First-principles data

At the r²SCAN+D3(BJ) level, monoclinic Sb<sub>3</sub>Se<sub>4</sub> (No. 12) (remark: doubtful: the cell's symmetry or starting geometry may have kept it from a lower structure) shows an atomic volume of 26.8 Å³ per atom.
At the PET-OMat-S (machine-learned potential) level, Hf3Zn2 (P4/mmm) shows an atomic volume of 19.0 Å³ per atom.
At the HSE06 level, hexagonal La<sub>5</sub>ZnPb<sub>3</sub> (No. 193) shows an atomic volume of 32.4 Å³ per atom.
According to PET-MAD-S 1.6+D3(BJ) (machine-learned potential), monoclinic ordered Al<sub>0.75</sub>Ga<sub>0.25</sub>P<sub>0.25</sub>As<sub>0.75</sub> (No. 8) has an atomic volume of 22.0 Å³ per atom.
At the PBEsol level, hexagonal Fr<sub>2</sub>RbSb (No. 194) shows an atomic volume of 52.5 Å³ per atom.
According to PBEsol, tetragonal Y<sub>5</sub>PdTe<sub>4</sub> (No. 87) has an atomic volume of 27.4 Å³ per atom.
At the PET-OMat-S (machine-learned potential) level, Sc6Te3S2 (C2) shows an atomic volume of 23.6 Å³ per atom.
At the PBEsol level, tetragonal MgLaCuGa<sub>2</sub> (No. 119) shows an atomic volume of 19.9 Å³ per atom.
According to r²SCAN+D3(BJ), tetragonal Ca<sub>3</sub>MgIn<sub>4</sub> (No. 123) has an atomic volume of 26.2 Å³ per atom.
According to r²SCAN, tetragonal NbPd<sub>8</sub> (No. 139) has an atomic volume of 15.1 Å³ per atom.
At the r²SCAN level, Mn4Al3GaGe4 (I4mm) shows an atomic volume of 14.9 Å³ per atom.
At the PET-OMat-S (machine-learned potential) level, rhombohedral Nb<sub>8</sub>CuNi<sub>3</sub>Al<sub>12</sub> (No. 166) shows an atomic volume of 15.1 Å³ per atom.
According to rev-vdW-DF2, monoclinic Hf<sub>2</sub>Sn<sub>3</sub>S<sub>9</sub>Se (No. 8) has an atomic volume of 23.1 Å³ per atom.
According to r²SCAN, tetragonal CaSc<sub>4</sub>Ni<sub>5</sub> (No. 123) has an atomic volume of 16.3 Å³ per atom.
At the WC level, ZnO2 (Pa-3) shows an atomic volume of 9.7 Å³ per atom.
At the HISS+SOC level, tetragonal CaPdPtAu<sub>4</sub> (No. 119) shows an atomic volume of 18.5 Å³ per atom.
According to HSE06, orthorhombic Hf<sub>2</sub>Ag<sub>5</sub>Au<sub>3</sub> (No. 38) has an atomic volume of 18.4 Å³ per atom.
According to PBEsol, La5Au (P4/mmm) has an atomic volume of 31.1 Å³ per atom.
At the PBEsol level, trigonal ordered Hg<sub>0.25</sub>Zn<sub>0.75</sub>Se (No. 156) shows an atomic volume of 23.9 Å³ per atom.
In experiments on USb (Fm-3m), the volume is 29.85 Å³/atom (diffraction). At the r²SCAN level, USb (Fm-3m) shows an atomic volume of 32.1 Å³ per atom.
According to HSE06, tetragonal SrInP (No. 129) has an atomic volume of 29.2 Å³ per atom.
According to MACE-MPA-0 (machine-learned potential), orthorhombic ordered In<sub>0.2</sub>Ga<sub>0.8</sub>P<sub>0.2</sub>As<sub>0.8</sub> (No. 44) has an atomic volume of 24.2 Å³ per atom.
According to HSE06+D3(BJ), monoclinic Zr<sub>2</sub>TaSe<sub>5</sub>Te (No. 8) has an atomic volume of 23.2 Å³ per atom.
At the OFR2 level, KLi2Au3P2 (R-3m) shows an atomic volume of 20.7 Å³ per atom.